Simulation summary

Experimentally, unstrained La3Te4 (I-43d) has a bulk modulus of 50 GPa (experimental value quoted in Table 1). At the rVV10 level, rhombohedral La3Te4 [R-3m] (cell parameters taken from La3Se4) shows a compression modulus of 78 GPa. According to PET-MAD-S 1.6 (machine-learned potential), W5Se8 [C2/m] has a compression modulus of 93 GPa. According to SevenNet-0 (machine-learned potential), trigonal Al4B2As5Sb [P3m1] (cell parameters taken from Ga4B2As5Sb) has a compression modulus of 70 GPa. At the BLYP+D3(BJ) level, Cs4CdAs2 [R-3m] shows a compression modulus of 15 GPa.